DFT results

DFT (PBE) gives cubic GaB3P4 (P-43m) an atomic volume of 13.8 A^3/atom.
PW91 gives hcp ruthenium(10-10) (14.0 Å thick) a density of electronic states g(E) within roughly 0.2 eV on either side of the Fermi level of 1.236 states/eV per atom.
rev-vdW-DF2 predicts that the neutral Ge vacancy (next to 6 Te) in trigonal SnGe2SeTe2 (P3m1) (cell size N_atoms = 24) has an avg. 1NN radial relaxation around the defect (+ outward, − inward) of -0.042 Å and a largest host-atom relaxation distance of 0.364 Å.
revPBE predicts that rhombohedral PbSnSeTe (R3m) (remark: doubtful: it includes the strain energy of another functional's geometry) has a ΔHf of -0.37 eV atom⁻¹.
PBEsol+D3(BJ) predicts that S substituting for Cl in LiCl (Immm) (under +1.5% of biaxial strain in the (110) plane, 1 in 27) has a substitution energy of 3.26 eV.
PBE0@PBE predicts that a sheet of monoclinic WMoS3Se (Cm) (1-layer slab) (remark: doubtful) has an ionization potential (IP) of 6.42 eV.
DFT (PBEsol) predicts that a N atom occupying an O lattice site (next to 1 Ge, 1 Si and 1 Ti) in orthorhombic SnGeTiSiO8 (Imm2) (1 of 24 replaced) has a M_tot per cell of 1 μ_B and a maximum site-projected spin moment of 0.585 μ_B.
PW91 gives tetragonal WNbSi4(001) (I41/amd) (16.0 Å thick) a density of electronic states g(E) within roughly 0.2 eV on either side of the Fermi level of 0.367 states/eV per atom.
DFT (LDA) predicts that a sheet of monoclinic SnSSe (P2/m) (2 monolayers) has a CBM depth below vacuum of 5.66 eV.
DFT (r2SCAN) predicts that a sheet of β-indium monoselenide (1-layer slab) has a CBM depth below vacuum of 4.20 eV. When InSe (layered, R3m) is measured, the electron affinity is 4.45 eV (few layers).
DFT (PBE) gives rhombohedral Li2MgAg4Cd (R-3m) a density of electronic states g(E) within roughly 0.4 eV on either side of the Fermi level of 0.320 states/eV per atom.
DFT (PBEsol) predicts that MoPt2-type VNi2(001) (11.3 Å thick) has a work function Φ of 4.99 eV.
DFT (PBE) predicts that orthorhombic Cs3Rb3Cl3IBr2(100) (Cmm2) (8.7 Å thick) has a CBM depth below vacuum of 0.59 eV.
PET-MAD-S 1.6 (machine-learned potential) predicts that hexagonal TiNb2MoN4 (P-6m2) has a ΔHf of -1.15 eV atom⁻¹.
DFT (PBE) predicts that rhombohedral KNaF2(11-20) (R-3m) (8.7 Å thick) has a CBM depth below vacuum of 1.05 eV.
DFT (PBEsol) predicts that orthorhombic CaZnF4 (Cmmm) has an a of 6.891 Å, a b-axis lattice constant of 7.060 Å and a c-axis length of 3.353 Å.
DFT (PBE) gives the neutral Ga self-interstitial in lacunar spinel GaNb4Se8 (26-atom supercell, referenced to the pure elements) (remark: doubtful: it includes the strain energy of another functional's geometry) an E_form of 2.05 eV.
DFT (r2SCAN) gives rock-salt scandium monoselenide(001) (Fm-3m) (21.6 Å thick) (remark: doubtful: it includes the strain energy of another functional's geometry) a γ_surf of 0.35 J/m2.
DFT (PBEsol) predicts that D019 MgCd3 (P63/mmc) has a density of electronic states g(E) within roughly 0.2 eV on either side of the Fermi level of 0.275 states/eV per atom.
DFT (PBE) predicts that monoclinic Ni2Cu3 (C2/m) (remark: doubtful) has a density of electronic states g(E) within roughly 0.2 eV on either side of the Fermi level of 0.753 states/eV per atom.
DFT (PBEsol) gives monoclinic Ti3CoNi2GeSi2 (Pm) an avg. distance from Co to its 12 NNs of 2.611 Å and an avg. distance from Ni to its 12 NNs of 2.630 Å.
DFT (PBE) predicts that tetragonal RuIn3(001) (P42/mnm) (11.1 Å thick) has a work function Φ of 4.20 eV.
DFT (PBEsol) gives orthorhombic Pd2GeSi(010) (Pmn21) (11.6 Å thick) a density of electronic states g(E) within roughly 0.2 eV on either side of the Fermi level of 0.471 states/eV per atom.
PET-OMat-S+D3(BJ) (machine-learned potential) predicts that orthorhombic K3Na2Cl5 (Immm) has an isotropic shear modulus μ (Hill approximation) of 11.38 GPa and a Young's modulus (Voigt–Reuss–Hill average) of 28.96 GPa.
DFT (PBE) gives neutral C in an interstitial position in rhombohedral MgAg (R-3m) (32-atom supercell, Mg-rich conditions) (remark: doubtful: it includes the strain energy of another functional's geometry) an E_form of 2.64 eV.
DFT (PBEsol) predicts that the (11-20) surface of TiCrC2 (R-3m) (5.9 Å film) (remark: doubtful) has a work function Φ of 4.35 eV.
DFT (r2SCAN) gives a neutral As vacancy in Al2PAs (P3m1) (under +1.2% of biaxial strain in the (0001) plane, 36-atom cell) a maximum site-projected spin moment of 0.065 μ_B.
PET-OMat-S (machine-learned potential) gives ZnWO4 (P2/c) an atomic volume of 11.6 A^3/atom. Experimentally, it has a volume of 11.07 Å³/atom (293 K, diffraction).
HSE06@PBE predicts that monoclinic Cd4SeTe3 (Cm) has a calculated direct band gap of 1.044 eV.
DFT (PBE) gives PtNiSi2 (Pmn21) an atomic volume of 13.9 A^3/atom.
SCAN gives rhombohedral Sb2ScFeO6 (R3m) (remark: not the ground state) a magnetic moment of 0.50 μB per atom.
rev-vdW-DF2 gives a sheet of CrOCl (Pmmn) (2 layers) a calculated band gap Eg of 0.63 eV. In experiments on bulk CrOCl (Pmmn), the band gap is 3.2 eV.